Crystal & Space group & experiment & Theory & Volume per atom [Å3/atom] \\
\hline
InAl$_{3}$P$_{3}$As & Cm & - & DFT-LDA & 22 \\
AgAl$_{3}$ & R$\bar{3}$m & - & PET-OMat-S (machine-learned potential) & 17 \\
NiCuAl & P3m1 & - & PET-OMat-S (machine-learned potential) & 12 \\
monoclinic InSe & - & - & PET-OMat-S+D3(BJ) (machine-learned potential) & 25 \\
Na$_{2}$Ag$_{2}$SeTe & P4mm & - & PET-OMAD-S (machine-learned potential) & 23 \\
CdV2O6 & C2/m & volume = 12.01 Å³/atom (diffraction) & r2SCAN meta-GGA & 14 \\
NbNO & I4$_{1}$md & NbNO (P21/c): volume = 10.65 Å³/atom (diffraction) & DFT (PBE) & 13 \\
BaPbTiSnO$_{6}$ & F$\bar{4}$3m & - & PBE+U & 14 \\